{"compound": "Hg₂Pt", "space_group": "P4/mmm, #123", "experiment": "volume = 21.33 Å³/atom (diffraction)", "method": "PBE0", "V/N [Å3/atom]": 22}
{"compound": "double perovskite lanthanum magnesium titanate", "method": "r2SCAN+rVV10", "cohesive energy E_coh [eV atom⁻¹]": 6.86}